Computed values

W5Mo3 in R32 by MACE-MPA-0 (machine-learned potential) (remark: without LO-TO splitting) => highest Γ-point phonon frequency 197 cm⁻¹
ZnAl2O4 spinel in Fd-3m, Ca_Zn, 1 out of 8 by AM05 (remark: doubtful: it includes the strain energy of another functional's geometry) => ΔE_sub -2.0 eV
ordered Sn0.4Ge0.2Si0.4 in P-1, In_Ge, 1 out of 6 by mBJ => calculated HOMO-LUMO energy gap ΔEHL 0.000 eV
Si3Ge2Sn in Pmm2, Si_Sn^0 (site 1 of 2), supercell of 24 atoms by HSE12+SOC => calculated largest energy gap near the Fermi level 0.928 eV, calculated HOMO-LUMO energy gap ΔEHL 0.928 eV
CaP4 in P21/c by PET-OMAD-S+D3(BJ) (machine-learned potential) => modulus of rigidity (Hill average) 21.74 GPa, Hill Young's modulus EH 57.42 GPa, VRH Poisson's ratio 0.321, polycrystalline P-wave velocity 5.702 km s⁻¹, transverse sound velocity vt of the polycrystalline aggregate 2.931 km s⁻¹, Debye temperature from elastic wave velocities 351.4 K
Hf5IrGa2 in Fmmm, Zr_Hf (6-fold site), 1 out of 20 by HSE (remark: doubtful: it includes the strain energy of another functional's geometry) => ΔE_sub -0.1 eV
ordered Rb0.5Li0.5Cl in P4/nmm by HSE => calculated minimum direct band gap 6.446 eV
Cs4BeP2 in R-3m, V_Cs^0 (16-fold site), 28-atom cell, chemical potentials of the pure elements by LAK (remark: doubtful: it includes the strain energy of another functional's geometry) => energy of formation 1.6 eV
TeSe2 in R-3m by rSCAN => calculated minimum direct band gap 0.404 eV
double perovskite LiLa2ReO6 by MS0 => maximum spin magnetic moment on a single atom 1.495 Bohr magnetons
SnHgS2(1 0 0) slab in P-1, d_slab = 11.2 Å by r²SCAN => N(E) within ~0.2 eV of EF 0.313 states/eV per atom
Sc2ZrO in Cmmm, Xe_i^0, 36-atom cell, chemical potentials of the pure elements by GGA-PBEsol => energy of formation 7.0 eV
Ba2LiAg3Ge4 in P-4m2 by GGA-PBEsol => calculated band gap Eg 0.0 eV
TaTi5C4Si2 in P-3m1, V_Ta^0, 48-atom cell, chemical potentials of the pure elements by r²SCAN+SOC => energy of formation 5.7 eV
InSe in Cm by MACE-MPA-0+D3(BJ) (machine-learned potential) => B0 27 GPa [lab value: InSe (3-layer polytype, R3m): bulk modulus = 24 GPa (single crystal, single-crystal X-ray diffraction under pressure)]
Sc3AlAs4S16 in I-4 by r²SCAN => orientationally averaged effective hole mass (harmonic average) 2.227 m₀
LiPVO4F in P-1, Mo_V (site 1 of 2), Mo doping level: 25% by r²SCAN+D3(BJ)-ATM (remark: doubtful: differences from other cells or methods may come from unequal k-meshes, smearings or other settings) => maximum spin magnetic moment on a single atom 1.937 Bohr magnetons
Cd5S3Se2 in Immm, (100) surface, 7.7 Å film by DFT-LDA => E_vac − E_CBM 5.2 eV
In6P2As3Sb in C2, Sb_P^0 (site 1 of 2), 36-atom cell, chemical potentials of the pure elements by HSE (remark: doubtful: it includes the strain energy of another functional's geometry) => energy of formation 0.3 eV
Ti2Ni2Sn(1 0 0) slab in P42/mnm, d_slab = 13.5 Å by GGA-PBEsol => E_vac − EF 3.9 eV
Mg6In2Ga(10-10) slab in P-62m, d_slab = 13.9 Å by HSEsol+SOC => E_vac − EF 4.0 eV
La4CuO7 in C2/m by HSE => N(E) within ~0.4 eV of EF 0.043 states/eV per atom
V2Pt2S3Se5 in Cm, P substituting for S (site 2 of 3), 1 in 6 by r²SCAN+D3(BJ) => ΔE_sub 1.1 eV
Pd2ZnIn2, thin (100)-oriented layer, ~10 Å thick, indexed on the ordered crystal's axes, outermost In replaced by Mg by HISS+SOC => calculated band gap Eg 0.0 eV